{"formula": "Ruddlesden–Popper Sr3Ti2O7", "xc": "r2SCAN+rVV10", "mean atomic volume [Å³/atom]": 13, "experiment": "volume = 12.92 Å³/atom (diffraction)"}
{"formula": "BaSiP2", "sg": "C2/c", "xc": "HSE", "theoretical Eg^dir [eV]": 1.45, "theoretical band gap in the presence of spin-orbit coupling [eV]": 1.42}
{"formula": "rhodonite (manganese(II) metasilicate)", "xc": "r2SCAN+U", "mean atomic volume [Å³/atom]": 12, "experiment": "volume = 11.60 Å³/atom (diffraction)"}
{"formula": "ZrFe2Si2", "sg": "I4/mmm", "case": "(103) slab, treated as non-magnetic", "xc": "r²SCAN", "surface energy σ [J/m2]": 2.1}